{"compound": "TiTa4Ni3", "space_group": "I4/mcm, #140", "method": "GGA-PBE", "total magnetic moment per atom [μB/atom]": 0.00}
{"compound": "MnCdSn2O6", "space_group": "R3, #146", "system": "same cell size and shape as CaCdSn2O6", "method": "GGA-PBEsol", "total magnetic moment per atom [μB/atom]": 0.50}
{"compound": "KMnPdF5", "space_group": "Imma, #74", "method": "r²SCAN", "total magnetic moment per atom [μB/atom]": 0.00}
{"compound": "MnCdTe2", "space_group": "R3m, #160", "method": "GGA-PBEsol", "remark": "not the ground state", "total magnetic moment per atom [μB/atom]": 1.25}
{"compound": "CoNiCu2", "space_group": "P3m1", "system": "-3% biaxial strain in the (0001) plane", "method": "LDA", "total magnetic moment per atom [μB/atom]": 0.54}
{"compound": "Hf2Nb2CrN5", "space_group": "I4/mmm, #139", "system": "+2.4% (001) biaxial strain, out-of-plane dimension fixed", "method": "r²SCAN", "total magnetic moment per atom [μB/atom]": 0.20}
{"compound": "NiAl2O4 spinel", "system": "-0.75% strain applied along the [110] axis", "method": "GGA-PBEsol", "total magnetic moment per atom [μB/atom]": 0.29}
{"compound": "CrI3", "space_group": "R-3, #148", "method": "LDA", "total magnetic moment per atom [μB/atom]": 0.75, "experimental value": "saturation moment per atom = 0.75 μB (SQUID magnetometry)"}
{"compound": "TiVFe2", "space_group": "P4/mmm, #123", "system": "+2% (001) biaxial strain, out-of-plane dimension fixed", "method": "GGA-PBEsol", "total magnetic moment per atom [μB/atom]": 0.18}
{"compound": "FeBiI", "space_group": "Pmn21", "method": "LAK", "total magnetic moment per atom [μB/atom]": 0.66}
{"compound": "cubic CaFeO3", "method": "GGA-PBEsol", "remark": "doubtful: the k-mesh, or the interpolation on it, may be too coarse", "total magnetic moment per atom [μB/atom]": 0.68}
{"compound": "EuCoAl", "space_group": "Pnma", "method": "PBE+U", "total magnetic moment per atom [μB/atom]": 2.32}
{"compound": "TiV2NbO8", "space_group": "Pm", "system": "+1.5% uniaxial strain along [001]", "method": "LDA", "total magnetic moment per atom [μB/atom]": 0.21}
{"compound": "lithiophilite (LiMnPO4)", "system": "+3% axial strain along [001] at fixed cross-section", "method": "GGA-PBEsol", "remark": "not the ground state", "total magnetic moment per atom [μB/atom]": 0.71}
{"compound": "Ni3Fe", "space_group": "I4/mmm", "method": "GGA-PBE", "total magnetic moment per atom [μB/atom]": 1.14, "experimental value": "Ni3Fe (Cu3Au type, Pm-3m): saturation moment per atom = 1.2 μB (ordered, approximate)"}
{"compound": "CoPtCu2", "space_group": "Cmmm, #65", "method": "GGA-PBE", "total magnetic moment per atom [μB/atom]": 0.51}